Formula	Symmetry	System	measured	Functional	Remark	Result
Na$_{2}$In$_{2}$SiS$_{6}$	Cc, monoclinic	-	band gap = 3.27 eV (monoclinic)	DFT-HSE06	-	theoretical direct gap E$_{g}$^dir 3.46 eV; theoretical SOC-corrected band gap 3.45 eV
Ba2CrMoO6	Fm-3m	-	-	DFT-r2SCAN	-	modulus of rigidity 102 GPa; modulus of elasticity 256 GPa
Cu$_{16}$Hg$_{7}$ZnGe$_{8}$S$_{32}$	Cm, monoclinic	-	-	r2SCANh	-	enthalpy of formation -0.44 eV/atom
PrCo2Ge2(0 0 1) surface	I4/mmm, #139	treated as non-magnetic	-	DFT-r2SCAN	-	WF 2.03 eV
HgCdO$_{2}$(11$\bar{1}$) slab	C2/m, monoclinic	-	-	the study of adsorption in HSE06+D4 (starting from r2SCAN's structures)	at this coverage	adsorption energy ΔE_H calculated with HSE06+D4 -0.192 eV
white P	P$\bar{1}$, triclinic	-	volume = 26.47 Å³/atom (158 K, diffraction)	r2SCAN+rVV10	-	average volume per atom 26.1 Å³/atom
K$_{4}$BeAs$_{2}$	R$\bar{3}$m, rhombohedral	-	-	HSE06+D3	-	theoretical bandgap energy 1.78 eV
Er$_{2}$CuGe$_{6}$(110) slab	Amm2, orthorhombic	-	-	DFT-r2SCAN	-	E$_{surf}$ 0.95 J/m²
LiSH	Pcca, orthorhombic	-	-	DFT-HSE06	-	theoretical bandgap energy 4.64 eV
chalcopyrite CuBSe2	I-42d	-	-	DFT-HSE06	-	theoretical bandgap energy 2.39 eV
ReCu$_{3}$Si$_{8}$P$_{12}$	P1, triclinic	-	-	DFT-r2SCAN	-	max. atomic moment 0.24 μB; saturation magnetic polarisation J$_{s}$ 0.00 T; lowest energy among non-FM spin configurations, referenced to FM -21 meV per magnetic atom
Ba$_{6}$La$_{2}$Ga$_{4}$O$_{15}$	Cc, monoclinic	-	-	DFT-r2SCAN	-	average volume per atom 16.0 Å³/atom
CuNi$_{3}$O$_{6}$	Cmmm, orthorhombic	-	-	DFT-r2SCAN	-	theoretical density 6.13 g/cm^3; energy above the convex hull of competing phases 37 meV/atom; cohesive energy E$_{c}$ 4.42 eV/atom; DOS at E$_{F}$ 0.16 per eV per atom
rock salt SnAs	Fm$\bar{3}$m, cubic	-	-	DFT-r2SCAN	-	average volume per atom 23.8 Å³/atom
Ba$_{12}$CuRu$_{3}$O$_{28}$	P1, triclinic	-	-	DFT-r2SCAN	the magnetic order is undecided	total magnetic moment per atom 0.07 μB per atom
BiAs$_{3}$Te$_{6}$	R3m, rhombohedral	-	-	HSE06+D3	-	enthalpy of formation -0.04 eV/atom
Ni7TiO16	P-3m1	(01-13) surface, no spin	-	r2SCAN+U+rVV10	may be polar	E$_{surf}$ 1.13 J/m²
La3Ni2Sn3	Cmcm	-	-	DFT-r2SCAN	-	total magnetic moment per atom 0.00 μB per atom
Ag$_{8}$BiCd$_{16}$Ga$_{7}$S$_{32}$(120) slab	Cm, monoclinic	-	-	DFT-r2SCAN	-	E$_{surf}$ 0.41 J/m²
ThTa$_{2}$O$_{7}$	Cmcm, orthorhombic	-	-	DFT-r2SCAN	-	total magnetic moment per atom 0.00 μB per atom
InGaTe3	Cc	(010) surface	-	r2SCAN+rVV10	-	VBM depth below vacuum 5.15 eV
SbTeSe4	P2/m	-	-	optB88-vdW	-	enthalpy of formation -0.07 eV/atom
EuPd$_{3}$B	Pm$\bar{3}$m, cubic	-	-	r2SCAN+rVV10	-	theoretical bandgap energy 0.00 eV
Y$_{2}$Ni$_{12}$P$_{7}$	P$\bar{6}$, hexagonal	-	-	DFT-r2SCAN	-	total magnetic moment per atom 0.00 μB per atom